Computed values

Q: What does HISS give for Sc2Hf2N3 (110) (#12) (film thickness 9.1 Å)?
A: The calculated band gap is 0.0 eV.

Experimentally, bulk Mg2Ge (antifluorite, Fm-3m) has a band gap of 0.54 eV (298 K, indirect).
Task: estimate the DFT-PBEsol result for antifluorite magnesium germanide (110) (film thickness 9.0 Å).
Answer: calculated band gap 0.2 eV

Experiment gives bulk RuAl2 (Fddd) a band gap of 0.3 eV (polycrystal, 95% dense, Arrhenius fit of resistivity above 500 K).
Task: estimate the DFT (LDA) result for C54 RuAl2 (010) (film thickness 12.0 Å).
Answer: calculated band gap 0.0 eV

Q: What does DFT-HSE06 give for CsCl2 (010) (#12) (film thickness 4.7 Å)?
A: The calculated band gap is 3.5 eV.

Q: What does HSE06+D3 give for WSTe (#160)?
A: The calculated band gap is 0.9 eV.

Q: What does HSEsol give for a (110) surface slab of PtNiAl2 (thickness ~8 Å, Ga replacing the outermost Al atoms)?
A: The calculated band gap is 0.0 eV.

Task: estimate the DFT-PBEsol result for La2CoNiO6 (11-20) (#148) (film thickness 10.9 Å).
Answer: calculated band gap 0.0 eV

Q: What does DFT-r2SCAN give for ordered ZnSe0.25S0.25Te0.5 (#82)?
A: The calculated band gap is 1.9 eV.

When Cu3AsSe4 (I-42m) is measured, the band gap is 0.88 eV (298 K).
Q: What does DFT (LDA) give for Cu3AsSe4 (#31)?
A: The calculated band gap is 0.0 eV.

Q: What does HSE06@PBE give for SiGe2N4 (010) (#11) (film thickness 7.6 Å)?
A: The calculated band gap is 2.3 eV.

Q: What does HSE12s give for TiNb4C4 (#87)?
A: The calculated band gap is 0.0 eV.

Task: estimate the DFT-HSE06 result for SrTcO3 (001) (#12) (film thickness 8.2 Å).
Answer: calculated band gap 0.5 eV

Task: estimate the DFT-HSE06 result for the (100) facet of SrO2 (strontium peroxide) (#71) (film thickness 10.5 Å).
Answer: calculated band gap 3.3 eV

Q: What does DFT-HSE06 give for CuAgAl2STe3 (#1)?
A: The calculated band gap is 2.1 eV.

When TaTe4 (P4/mcc) is measured, the band gap is 0 eV (metallic, no gap).
Q: What does SCAN give for TaTe4 (P4/mcc)?
A: The calculated band gap is 0.0 eV.

Experiment gives bulk CaSnO3 (Pnma) an optical gap of 4.44 eV (at an unstated temperature).
Q: What does DFT-HSE06 give for the (110) surface of CaSnO3 (Cmcm) (6.0 Å film)?
A: The calculated band gap is 3.3 eV.

Q: What does DFT-PBEsol give for AlIn3O6 (Imm2)?
A: The calculated band gap is 1.0 eV.

Q: What does DFT (LDA) give for the (100) surface of CaIr2SiGe (P4/nmm) (4.1 Å film)?
A: The calculated band gap is 0.0 eV.

Task: estimate the DFT-HSE06 result for the (10-11) surface of KRuO3 (R-3m) (17.9 Å film) (remark: doubtful).
Answer: calculated band gap 0.3 eV

Q: What does DFT-HSE06 give for BiSbGeO5 (#8)?
A: The calculated band gap is 3.5 eV.

Task: estimate the DFT-PBEsol result for Sc4PAsBiSb (#74).
Answer: calculated band gap 0.0 eV

Task: estimate the DFT-r2SCAN result for Cu8Sn (100) (#139) (film thickness 7.8 Å).
Answer: calculated band gap 0.0 eV

Measurements on InP (F-43m) find a band gap of 1.42 eV (zincblende).
Task: estimate the evGW0@r²SCAN result for zinc-blende indium phosphide (#216).
Answer: calculated band gap 1.4 eV

Q: What does r²SCANh give for Ba2SrSi3O9 (R-3m)?
A: The calculated band gap is 5.7 eV.